{"compound": "Ga2TeSe", "space_group": "R3m", "system": "sheet, 4 layers", "method": "HSE06@PBE", "calculated smallest valence-to-conduction band gap at the same k-point [eV]": 1.023, "expt.": "GaTe0.5Se0.5 (alloy, monoclinic, C2/m): band gap = 1.8 eV (nanostructure, photoluminescence)"}
{"compound": "HfPtSi", "space_group": "Pnma, No. 62", "system": "neutral V_Si center, 24-atom cell", "method": "HSEsol", "calculated energy of the lowest unoccupied state relative to the highest occupied state [eV]": 0.059}
{"compound": "(11-20) NaBiSSe surface", "space_group": "R3m, No. 160", "system": "6.1 Å film", "method": "r2SCAN+D4", "E_vac − E_CBM [eV]": 3.89}
{"compound": "BP", "space_group": "P63/mmc, No. 194", "system": "two-dimensional crystal, 1 layer", "method": "DFT (r2SCAN)", "calculated VBM–CBM gap [eV]": 1.10, "expt.": "bulk BP (F-43m): band gap = 2.1 eV (indirect)"}
{"compound": "(110) B2 RuAl surface", "system": "16.8 Å film", "method": "WC", "density of states within about 0.2 eV of the Fermi energy [states/eV per atom]": 0.867}
{"compound": "(100) LaSbOSe2 surface", "space_group": "P4/nmm, No. 129", "system": "8.1 Å film", "method": "DFT (PBE)", "E_surf [J m-2]": 0.35}
{"compound": "Ti2TaNbB8", "space_group": "Pmmm, No. 47", "method": "DFT (PBEsol)", "unit-cell parameter a [Å]": 3.057, "unit cell dimension b [Å]": 5.297, "c-axis lattice parameter [Å]": 6.460, "theoretical density [g/cc]": 7.240, "⟨dNN⟩ [Å]": 1.974, "average distance from Ti to its 12 nearest neighbors [Å]": 2.359}
{"compound": "OsSe2", "space_group": "Pnnm", "system": "(010) surface, 6.0 Å film", "method": "DFT (PBEsol)", "ionisation energy [eV]": 5.04}
{"compound": "cubic BaSnO3", "space_group": "Pm-3m", "method": "r2SCAN0", "calculated VBM–CBM gap [eV]": 3.61, "expt.": "band gap = 3.1 eV (perovskite)"}
{"compound": "(001) Pt2Mo-type VNi2 surface", "system": "11.3 Å film", "method": "DFT (PBEsol)", "E_surf [J m-2]": 3.05}
{"compound": "MoTaS4", "space_group": "P-6m2, No. 187", "system": "neutral V_Mo center, 24-atom cell", "method": "vdW-DF-C09", "density of states within about 0.4 eV of the Fermi energy [states/eV per atom]": 0.687}
{"compound": "B2 ScCu", "space_group": "Pm-3m", "system": "W substituting for Sc, 1 in 16", "method": "DFT (PBEsol)", "density of states within about 0.4 eV of the Fermi energy [states/eV per atom]": 0.864}
{"compound": "MnPO4", "space_group": "Cmcm, No. 63", "method": "DFT (PBE)", "unit-cell parameter a [Å]": 5.288, "unit cell dimension b [Å]": 7.804, "c-axis lattice parameter [Å]": 6.516, "theoretical density [g/cc]": 3.703, "⟨dNN⟩ [Å]": 1.604, "average distance from P to its 4 nearest neighbors [Å]": 1.554, "expt.": "MnPO4 (purpurite, Pnma): density = 3.4 g/cm³"}
{"compound": "(001) alpha-NaVO3 surface", "system": "8.3 Å film", "method": "PBEsol+U", "remark": "doubtful: it includes the strain energy of another functional's geometry", "E_surf [J m-2]": 0.48}
{"compound": "HfTiSe2Te2", "space_group": "P3m1, No. 156", "method": "PBE+D3(BJ)", "remark": "doubtful", "density of states within about 0.4 eV of the Fermi energy [states/eV per atom]": 0.342}
{"compound": "wurtzite InP", "space_group": "P63mc, No. 186", "method": "HSE06@PBE", "calculated VBM–CBM gap [eV]": 1.61, "expt.": "InP (P63mc): band gap = 1.42 eV (nanostructure, 300 K, photoluminescence)"}
{"compound": "beta-Sb2Te3", "space_group": "C2/m", "system": "Cd substituting for Sb (site 2 of 2), 1 in 12", "method": "r2SCAN+D3(BJ)", "density of states within about 0.4 eV of the Fermi energy [states/eV per atom]": 0.516}
{"compound": "In3AlAs4", "space_group": "Pmm2, No. 25", "system": "neutral Al_In center (site 1 of 2), 32-atom cell", "method": "rSCAN", "calculated largest energy gap near the Fermi level [eV]": 0.424, "calculated energy of the lowest unoccupied state relative to the highest occupied state [eV]": 0.424}
{"compound": "(100) Cd2SSe surface", "space_group": "Pmn21, No. 31", "system": "8.3 Å film", "method": "DFT (PBE)", "ionisation energy [eV]": 5.90}
{"compound": "InS", "space_group": "C2/m, No. 12", "system": "two-dimensional crystal, 3 layers", "method": "PBE+D3(BJ)", "cleaving energy [J m-2]": 0.58}
{"compound": "(110) vacancy-ordered double perovskite Cs2SnCl6 surface", "system": "14.6 Å film", "method": "vdW-DF-cx", "E_vac − E_CBM [eV]": 4.51}
{"compound": "DyLaCdZn", "space_group": "F-43m, No. 216", "method": "SevenNet-l3i5 (machine-learned potential)", "min. optical phonon freq. at Γ (imag. as negative) [cm⁻¹]": 70.72}
{"compound": "(110) LaPtGe surface", "space_group": "I41md, No. 109", "system": "6.0 Å film", "method": "DFT (PBE)", "remark": "doubtful: it includes the strain energy of another functional's geometry", "E_surf [J m-2]": 0.99}
{"compound": "α-quartz SiO2", "method": "DFT (PBE)", "atomic volume [Å³ per atom]": 13.4, "expt.": "volume = 12.62 Å³/atom (diffraction)"}
{"compound": "Ni3IrGe2Si2", "space_group": "I4mm, No. 107", "method": "DFT (r2SCAN)", "density of states within about 0.4 eV of the Fermi energy [states/eV per atom]": 0.224}
{"compound": "ScAlO3", "space_group": "R32", "system": "neutral O vacancy (next to 2 Al), 40-atom cell, from the pure elements", "method": "DFT (LDA)", "remark": "doubtful: it includes the strain energy of another functional's geometry", "formation energy [eV]": 7.24}
{"compound": "AuCuSn2", "space_group": "Imm2", "system": "(010) surface, 15.8 Å film", "method": "DFT (PBEsol)", "density of states within about 0.2 eV of the Fermi energy [states/eV per atom]": 0.450}
{"compound": "Cu4SnAs10", "space_group": "R3m, No. 160", "system": "Hg_Cu center (4-fold site), 1 in 8", "method": "PET-OMAD-S (machine-learned potential)", "ΔE_sub [eV]": 0.96}
{"compound": "β-Ti3Au", "space_group": "Pm-3n, No. 223", "system": "Ag_Au center, 25% Ag", "method": "DFT (r2SCAN)", "density of states within about 0.4 eV of the Fermi energy [states/eV per atom]": 1.047}
{"compound": "zinc-blende SnGe", "method": "DFT (PBEsol)", "heat of formation [eV/atom]": 0.03}
{"compound": "LuGa3", "system": "slab cut parallel to the (111) plane, about 10 Å thick", "method": "DFT (PBEsol)", "remark": "doubtful", "density of states within about 0.2 eV of the Fermi energy [states/eV per atom]": 0.431}
{"compound": "(010) TaW surface", "space_group": "Cmmm, No. 65", "system": "13.8 Å film", "method": "DFT (LDA)", "density of states within about 0.2 eV of the Fermi energy [states/eV per atom]": 0.839}